Formula  Symmetry  Case  Functional  Remark  Result  expt.
Ca₂Ag₂BiSb  Pmc2₁  -  PBEsol0  -  energy of mixing from CaAgSb and CaAgBi in the Pnma structure 1.030 meV/atom  -
VAgGa  P4/nmm  point defect W(V), 1 in 8  hybrid DFT (HSE06)  -  density of states within about 0.4 eV of the Fermi level 0.326 states/eV per atom  -
rock-salt PbSe  Fm-3m  Pt substituting for Pb, 3.7% Pt  r2SCAN+rVV10  -  net spin moment of the cell 2 μB; largest spin moment on one atom 0.844 μB  -
SrNbIr  P4/nmm  point defect Zr(Nb), 1 in 8  r2SCAN+SOC  -  substitution energy -0.57 eV  -
InGa₂P₃  C2/m  (100) slab, 6.0 Å film  r2SCAN+D3(BJ)  -  ionization potential 4.81 eV  -
chalcopyrite ZnGeN₂  -  -  SOGGA  -  mean electronic relative permittivity 6.133; long-wavelength refractive index (mean over directions) 2.477  ZnGeN2 (alloy, P63mc): refractive index = 2.35 (film, at 632.8 nm, rutile prism coupling)
AgCdHgAlTe₄  I-4  -  M11  -  calculated band gap 5.37 eV  -
Sc₆S₅  C2/m  (110) slab, 15.5 Å film  DFT-PBEsol  -  density of states within about 0.2 eV of the Fermi level 0.624 states/eV per atom  -
Ta2Ge  Pnma  Si substituting for Ge, 1 in 8  DFT-PBEsol  -  density of states within about 0.4 eV of the Fermi level 0.380 states/eV per atom  -
Au₃CuIn  -  film, in (100) orientation,, about 8 Å thick (on the ordered crystal's own axes)  vdW-DF3-opt1  -  density of states within about 0.2 eV of the Fermi level 0.358 states/eV per atom  -
FeBiO₄  I4₁md  (110) slab, 7.3 Å film  DFT (r2SCAN)  -  work function 6.15 eV  -
Nb₅S₂  P-1  -  HSEsol  -  density of states within about 0.4 eV of the Fermi level 0.540 states/eV per atom  -
PdTe₅  P2/m  point defect Pb(Pd), 1 in 4  PET-OMat-S (machine-learned potential)  -  substitution energy 0.84 eV  -
Ba₂Mg₂Au₂Si₃Ge  C2  -  DFT (LDA)  -  calculated band gap 0.00 eV  -
Co7Ga  Fm-3m  Al substituting for Ga, 1 in 4  DFT-PBEsol  -  density of states within about 0.4 eV of the Fermi level 1.389 states/eV per atom; spin polarisation near the Fermi level -53.07 %; net spin moment of the cell 39.03 μB; largest spin moment on one atom 1.510 μB  -
Ti₄MoIr₅  P4/mmm  (110) slab, 8.1 Å film  hybrid DFT (HSE06)  -  calculated band gap 0.00 eV  -
Li₂ScRhO₄  P2/m  -  DFT-PBEsol  -  calculated widest gap near the Fermi level 1.285 eV; calculated gap between filled and empty levels 1.285 eV  -
IrRh3  Pm-3m  (111) surface, 10.9 Å film  DFT (LDA)  -  work function 5.64 eV  -
RuNi2Cu2  R-3m  (11-20) surface, 8.9 Å film  DFT-PBEsol  -  mean distance to the nearest neighbour 2.436 Å; distance between the film's outermost nuclei 7.560 Å; shortest distance between two atoms 2.401 Å  -
Ba₄Hf₃S₁₀  I4/mmm  point defect In(Hf) (site 2 of 2), 1 in 6  DFT (r2SCAN)  -  lattice constant a 4.986 Å; lattice constant c 35.60 Å; mean distance from the doped site to its 6 nearest neighbours 2.567 Å; change in volume per atom 0.566 %  -
BeCdSe₂  Pna2₁  (100) slab, 10.1 Å film  DFT-PBEsol  -  surface energy 0.39 J/m²  -
BaIn₄Bi₂  P4₂/mnm  -  DFT-PBEsol  -  formation energy -0.26 eV per atom  -
Ga3AlP2Sb2  Cmm2  Sn substituting for Ga (site 2 of 2), 1 in 12  DFT (r2SCAN)  -  substitution energy 1.45 eV  -
C11b MoGe₂  -  point defect Ta(Mo), 1 in 9  BEEF-vdW  -  density of states within about 0.4 eV of the Fermi level 0.286 states/eV per atom  -
Sn₂Si₅  P1  point defect Ge(Si) (site 7 of 10), 1 in 20  PET-MAD-S 1.6 (machine-learned potential)  -  substitution energy -0.06 eV  -
MgCrPd₆  P4/mmm  point defect V(Pd) (q = 0) (next to 4 Cr and 8 Pd), 32-atom cell  hybrid DFT (HSE06)  -  density of states within about 0.4 eV of the Fermi level 0.513 states/eV per atom; spin polarisation near the Fermi level -20.59 %; net spin moment of the cell 2.288 μB; largest spin moment on one atom 3.686 μB  -
Fe₇Co  P-6m2  (11-20) slab, 3.6 Å film  hybrid DFT (HSE06)  -  calculated band gap 0.00 eV  -
RaSb₂O₆  P-31m  -  DFT-PBEsol  -  volume 16.3 Å³ per atom  -
Hf₂ZrC₂N  P-3m1  -  r2SCAN+SOC  doubtful: it includes the strain energy of another functional's geometry  formation energy -1.43 eV per atom  -
Sc6Sn2N  Fm-3m  (111) surface, 15.4 Å film  DFT (r2SCAN)  -  surface energy 1.17 J/m²  -
Cd4ZnS4Se  R3m  (11-20) surface, 8.2 Å film  sX-LDA  -  electron affinity 4.31 eV  -
BaPtIn₅  P4/mmm  point defect Pt(In) (q = 0) (3-fold site), 28-atom cell  DFT (LDA)  -  density of states within about 0.4 eV of the Fermi level 0.419 states/eV per atom  -